{"formula": "hexagonal CdRbP", "sg": "P-6m2", "xc": "r²SCAN", "electron effective mass [m_0]": 0.07}
{"formula": "trigonal Zn2MgS2Se", "sg": "P3m1", "xc": "PBEsol", "electron effective mass [m_0]": 0.16}
{"formula": "orthorhombic WOF3", "sg": "Cmcm", "case": "+2.4% (100) biaxial strain, out-of-plane dimension fixed", "xc": "HSE06", "theoretical band gap [eV]": 0.00}
{"formula": "hexagonal NbV3Hf2N6", "sg": "P-6m2", "xc": "r²SCAN", "electronic DOS in a window of about ±0.4 eV centered on the Fermi energy [states/eV per atom]": 0.402}
{"formula": "Hg3Ga3SbAs2Te3", "sg": "Cm", "xc": "r²SCAN+SOC", "remark": "doubtful: it includes the strain energy of another functional's geometry", "ΔEf [eV/atom]": -0.24}
{"formula": "monoclinic V2HfSrO8", "sg": "C2/m", "case": "uniaxial strain ε = +0.75% along [001]", "xc": "PET-OMat-S (machine-learned potential)", "strain energy Es [meV/atom]": 0.203, "stress along the uniaxial loading direction (positive for tension) [GPa]": 0.534}
{"formula": "trigonal Al3PSb2", "sg": "P3m1", "case": "at the lattice parameters of Ga3PSb2", "xc": "HSE06", "theoretical Eg^dir [eV]": 1.018}
{"formula": "Ba3MgO4", "sg": "Pm-3m", "xc": "MACE-MPA-0 (machine-learned potential)", "ΔEf [eV/atom]": -2.32}
{"formula": "orthorhombic Mg2SrO3", "sg": "Immm", "xc": "evGW0@PBEsol", "theoretical band gap [eV]": 5.52}
{"formula": "orthorhombic SnO2", "sg": "Ibam", "case": "under 6 GPa pressure", "xc": "LDA", "remark": "without LO-TO splitting", "highest-frequency Γ mode without LO–TO splitting [cm⁻¹]": 679, "expt.": "SnO2 (rutile (cassiterite), P42/mnm) at ambient pressure: highest zone-centre phonon = 773 cm⁻¹ (Raman)"}
{"formula": "trigonal WMnBaO6", "sg": "P312", "xc": "evGW@r²SCAN", "theoretical band gap [eV]": 4.59}
{"formula": "tetragonal MoGe2", "xc": "PBEsol", "electronic DOS in a window of about ±0.2 eV centered on the Fermi energy [states/eV per atom]": 0.233, "Fermi velocity averaged over the Fermi surface [10⁵ m/s]": 3.995}
{"formula": "tetragonal Ga3Y6Mg2Si", "sg": "I4mm", "xc": "r²SCAN+SOC", "ΔEf [eV/atom]": -0.47}
{"formula": "trigonal Cu2ScYO4", "sg": "P-3m1", "xc": "WC", "theoretical Eg^dir [eV]": 2.459}
{"formula": "BiSO", "sg": "I4/mmm", "xc": "HSE06", "theoretical band gap [eV]": 1.12}
{"formula": "tetragonal CdSb2", "sg": "I4122", "xc": "HSE06", "ΔEf [eV/atom]": -0.07}
{"formula": "CH2ClF", "sg": "P21", "case": "at 4 GPa", "xc": "rVV10", "minimum optical phonon frequency ω_min at the Γ point (imaginary modes negative) [cm⁻¹]": 96.30}
{"formula": "trigonal Ga5InP6", "sg": "P3m1", "xc": "PBEsol", "remark": "without LO-TO splitting", "highest-frequency Γ mode without LO–TO splitting [cm⁻¹]": 383}
{"formula": "cubic BaNaAs", "sg": "F-43m", "xc": "PET-OMat-S (machine-learned potential)", "polycrystalline longitudinal sound velocity [km s⁻¹]": 3.218, "transverse wave speed cT in a polycrystalline solid [km s⁻¹]": 1.653, "θD from the mean sound velocity [K]": 167.6}
{"formula": "trigonal HfSc3Sb2C2", "sg": "P3m1", "xc": "r²SCAN", "remark": "doubtful", "ab-plane electron-phonon resistivity at 300 K [μΩ-cm]": 47.72, "phonon contribution to the c-axis resistivity at 300 K [μΩ-cm]": 199.0, "λe-ph": 0.926, "electronic mean free path ℓ at 300 K [nm]": 2.858}
{"formula": "tetragonal IrLa2CaBa", "sg": "P4/mmm", "xc": "mBEEF", "ΔEf [eV/atom]": -0.35}
{"formula": "orthorhombic Co2Gd2Si5Ge", "sg": "Amm2", "xc": "PBEsol", "electronic DOS in a window of about ±0.4 eV centered on the Fermi energy [states/eV per atom]": 0.373, "spin polarisation in the vicinity of the Fermi level [%]": -16.10, "polycrystalline shear modulus in the Voigt-Reuss-Hill approximation [GPa]": 75.48, "E_VRH [GPa]": 189.3, "highest zone-center phonon frequency of the computed cell [cm⁻¹]": 435.4, "highest spin magnetic moment among all atomic sites [μ_B]": 6.921}
{"formula": "LaTi2Ni", "sg": "P4/mmm", "case": "on the lattice of LaSc2Ni", "xc": "PBEsol", "minimum optical phonon frequency ω_min at the Γ point (imaginary modes negative) [cm⁻¹]": 21.87}
{"formula": "Zr4AuCu", "sg": "I422", "xc": "HSE06", "theoretical band gap [eV]": 0.00}
{"formula": "B2 RuTi", "sg": "Pm-3m", "xc": "optB86b-vdW", "electronic DOS in a window of about ±0.2 eV centered on the Fermi energy [states/eV per atom]": 0.262, "Fermi velocity averaged over the Fermi surface [10⁵ m/s]": 7.158}
{"formula": "tetragonal MnV2", "sg": "I4/mmm", "case": "biaxially strained by -0.5% in the (110) plane", "xc": "PBEsol", "electronic DOS in a window of about ±0.2 eV centered on the Fermi energy [states/eV per atom]": 0.478, "Fermi velocity averaged over the Fermi surface [10⁵ m/s]": 5.309, "strain energy Es [meV/atom]": 0.680, "half-trace of the in-plane stress tensor (compression negative) [GPa]": -1.877}
{"formula": "Sr2BeN2", "sg": "I4/mmm", "xc": "LDA", "mean atomic volume [Å^3/atom]": 16.3}
{"formula": "GaAl6P7", "sg": "R3m", "xc": "LDA", "direction-averaged hole mass mh (harmonic mean) [m_0]": 0.344}
{"formula": "Mg6La4AgAu", "sg": "Fmm2", "xc": "PBEsol", "mean atomic volume [Å^3/atom]": 25.7}
{"formula": "rhombohedral MoCoF6", "sg": "R-3", "xc": "LDA", "remark": "not the ground state; doubtful: it relaxed to a cell whose proportions differ from the given one's by over 8%", "electronic DOS in a window of about ±0.2 eV centered on the Fermi energy [states/eV per atom]": 0.734, "spin polarisation in the vicinity of the Fermi level [%]": -100, "highest spin magnetic moment among all atomic sites [μ_B]": 2.476}
{"formula": "GeF3", "sg": "Fm-3m", "xc": "WC", "mean atomic volume [Å^3/atom]": 16.1}
{"formula": "SiH3Cl", "sg": "Cmc21", "case": "at 4 GPa", "xc": "r²SCAN+rVV10", "mean atomic volume [Å^3/atom]": 12.3}